Computed values

Calculations on cubic Mn₂VAl (Fm3̄m, no. 225) with DFT (r2SCAN) yield a volumetric mass density of 5.62 g cm⁻³, a formation energy with respect to competing phases of -32 meV per atom, a cohesive energy of 4.04 eV per atom and a density of states at the Fermi level of 0.42 per eV per atom. Calculations on trigonal BeTiN₂ (P3m1, no. 156) with HSE06, on the structure from r²SCAN yield an ion-clamped dielectric constant from the HSE06 hybrid functional of 8.21. With hybrid DFT (HSE06), we obtain for Na4SiSe4 (P-421c) a calculated band gap of 3.00 eV. Calculations on rock-salt RuH with DFT (PBE) yield an average volume per atom of 8.0 Å^3/atom. With HSE06+D3, we obtain for monoclinic CdAu₂HfO₄ (P2/m, no. 10) a formation energy per atom of -1.52 eV per atom. With DFT (r2SCAN), we obtain for tetragonal Cs₂TlMnF₆ (I4/mmm, no. 139) a formation energy per atom of -2.80 eV per atom. With DFT (r2SCAN), we obtain for hexagonal EuMnSi (P6₃/mmc, no. 194) a compression modulus of 51 GPa. Calculations on monoclinic CuNi₂(HPO₄)₂(OH)₂ (P2₁/c, no. 14) with a study of an altermagnet's splitting in HSE06 (with r²SCAN's k-mesh correction) (remark: from a coarse k-mesh) yield a mean AM spin splitting at the HSE06 level of 0.028 eV. With DFT (PBE), we obtain for Ca2TaVO6 (P21/c) a volumetric mass density of 5.73 g cm⁻³, a formation energy with respect to competing phases of -5 meV per atom, a cohesive energy of 6.48 eV per atom and a density of states at the Fermi level of 0.54 per eV per atom. Calculations on rhombohedral NaScS₂ (R3̄m, no. 166) with DFT (r2SCAN) yield a compression modulus of 57 GPa. With r²SCAN+U, we obtain for trigonal LiFe₂F₆ (P321, no. 150) a maximum on-site magnetic moment of 4.08 Bohr magnetons, a magnetisation μ0M of 0.64 T and an E(lowest non-FM order) − E(FM) of -18 meV per magnetic atom. With r²SCAN+U, we obtain for KV2F5 (Imm2) a maximum on-site magnetic moment of 2.21 Bohr magnetons, a magnetisation μ0M of 0.00 T and an E(lowest non-FM order) − E(FM) of -16 meV per magnetic atom. Calculations on cubic BaYMn₂O₆ (Fm3̄m, no. 225) with DFT (r2SCAN) yield a volumetric mass density of 6.24 g cm⁻³, a formation energy with respect to competing phases of 165 meV per atom, a cohesive energy of 5.63 eV per atom and a density of states at the Fermi level of 0.10 per eV per atom. Calculations on trigonal BaCaMn₂O₆ (P31c, no. 159) with r²SCAN+U yield a calculated lowest direct bandgap of 2.18 eV. With r²SCAN+rVV10, we obtain for trigonal BaMgHgAs₂ (P3m1, no. 156) (spin-unpolarized) a volumetric mass density of 6.32 g cm⁻³, a cohesive energy of 3.05 eV per atom and a density of states at the Fermi level of 0.003 per eV per atom. With r²SCAN+rVV10, we obtain for Ag3AsSe3 (R3c) an average volume per atom of 22.9 Å^3/atom. As measured, Ag3AsSe3 (R3c) has a volume of 23.06 Å³/atom (diffraction).